Simulation summary

SrCd2As2 (P-3m1), +1.6% uniaxial strain along [0001] by SevenNet-0 (machine-learned potential) (remark: without LO-TO splitting) -> top zone-centre optical mode 151 cm^-1
Sr2Fe4GeP3 (Amm2) by DFT (r2SCAN) -> longest Ge–neighbour distance in the first coordination sphere 2.311 angstrom
NiFe3O6 (Cmmm, #65), -1.5% uniaxial strain along [001] by DFT-PBEsol -> average DOS within approximately ±0.2 eV of the Fermi level 0.758 states/eV per atom, spin polarization near EF -10.13 %, largest local spin magnetic moment μ_spin 2.029 μ_B
In5Ga3P8 (C2/m, #12) by optPBE-vdW -> average DOS within approximately ±0.4 eV of the Fermi level 0.463 states/eV per atom
CsScS2 (R-3m, #166) by DFT-PBEsol (remark: without LO-TO splitting) -> top zone-centre optical mode 318 cm^-1
AgCo4Ni3 (P3m1, #156) by hybrid DFT (HSE06) (remark: doubtful: the cell isn't fully relaxed) -> computed bandgap 0.00 eV
AgIn3As2Te2 (P-4m2, #115) by DFT-PBEsol -> cell volume per atom 30.4 A^3/atom
BiAs2InSe2Te4 (Pm), -1.5% biaxial strain in the (001) plane by hybrid DFT (HSE06) -> computed bandgap 0.46 eV
Au2MgSiS3Se (Cm) by DFT-PBEsol -> directionally averaged hole effective mass (harmonic mean) 0.459 m0, Voigt–Reuss–Hill shear modulus 17.45 GPa, isotropic Young's modulus in the Voigt–Reuss–Hill (VRH) scheme 47.25 GPa, optical transition energy (median) 4.480 eV, Poisson's ratio νH in the Hill approximation 0.354
Cs2CeBr6 (P-3m1, #164) by hybrid DFT (HSE06) -> compression modulus 8 GPa
C8H7ClO2Ru (P-1, #2), at 2 GPa by DFT (LDA) -> computed smallest direct gap 2.605 eV
AlMo8 (I4/mmm, #139) by DFT-PBEsol (remark: without LO-TO splitting) -> top zone-centre optical mode 320 cm^-1
NbWMo2Rh2 (Imm2, #44) by HSEsol -> average DOS within approximately ±0.2 eV of the Fermi level 0.594 states/eV per atom
AgInSTe (R3m, #160) by hybrid DFT (HSE06) -> average DOS within approximately ±0.2 eV of the Fermi level 0.225 states/eV per atom, Voigt–Reuss–Hill shear modulus 9.39 GPa, isotropic Young's modulus in the Voigt–Reuss–Hill (VRH) scheme 26.39 GPa, elastic stiffness coefficient c11 58.80 GPa, elastic stiffness coefficient c12 43.31 GPa, elastic stiffness coefficient c13 34.85 GPa
orthorhombic inverse perovskite Ca3SiO (Pnma, #62) by DFT (r2SCAN) -> cell volume per atom 20.9 A^3/atom; vs experiment: volume 20.98 Å³/atom (diffraction)
W3Ta2MoAl2 (Pm, #6) by HSE12s -> cell volume per atom 15.8 A^3/atom
FeIr2Zn (P4/mmm, #123) by DFT-PBEsol (remark: not the ground state) -> net magnetic moment μ 0.41 μB per atom
Fe2NiPdTe8 (C2/m, #12) by DFT-PBEsol -> ΔEf -0.22 eV per atom
Mo2NiCo (P4/mmm, #123) by vdW-DF-cx (remark: doubtful) -> average DOS within approximately ±0.2 eV of the Fermi level 0.888 states/eV per atom, ⟨vF⟩ 3.309 10⁵ m/s
HgSnGePAs (Pm, #6) by DFT-PBEsol -> Debye temperature from elastic wave velocities 208.4 K
Ti3Ni5 (Cmmm, #65) by DFT-PBEsol -> density 7.388 g cm⁻³, average nearest-neighbour interatomic distance 2.451 angstrom, cell length a 6.211 angstrom, length of lattice vector b 7.842 angstrom, cell length c 4.033 angstrom, mean first-shell distance at the Ni site 2.626 angstrom
Ga2SeSTe (Cc, #9), +4.5% shear strain between [010] and [001] by mTASK (remark: doubtful) -> electron effective mass m* 0.48 m0
Hf3CN2 (C2/m, #12), C2/m order with 50% unlike pairs by PET-OMat-S (machine-learned potential) -> compression modulus 248 GPa
ZrNi2Hg3 (P6/mmm, #191) by hybrid DFT (HSE06) -> average DOS within approximately ±0.2 eV of the Fermi level 0.460 states/eV per atom
CdSn5O6, atomically thin sheet, +1.6% biaxial strain in its plane by DFT-PBEsol -> strain energy per atom 2.754 meV atom⁻¹, mean in-plane stress (σxx + σyy)/2 (negative in compression) 0.875 N/m
Ni4In3Sn2Sb (P3m1, #156), -2.4% biaxial strain in the (0001) plane by r2SCAN-L -> average DOS within approximately ±0.2 eV of the Fermi level 0.367 states/eV per atom
Ti4FeCu3 (P4/mmm) by DFT-PBEsol -> net magnetic moment μ 0.17 μB per atom
MnAg3 (Pm-3m, #221) by hybrid DFT (HSE06) (remark: not the ground state; doubtful: it includes the strain energy of another functional's geometry) -> ΔEf 0.00 eV per atom
HfFePb (Pnma, #62) by DFT (r2SCAN) (remark: doubtful: the average over energy may be far from the value at the Fermi level itself, and can even change the other way) -> average DOS within approximately ±0.4 eV of the Fermi level 0.772 states/eV per atom
YGaSnSi (P4/mmm, #123) by SevenNet-l3i5 (machine-learned potential) -> lowest q = 0 optical phonon frequency ν_opt (minus sign if imaginary) 18.84 cm^-1
C8H22N2O20 (P-1) by HSE06+D3(BJ) (remark: doubtful) -> directionally averaged hole effective mass (harmonic mean) 4.793 m0
Mg2Cd2S3Se (C2, #5) by DFT (r2SCAN) -> electron effective mass m* 0.22 m0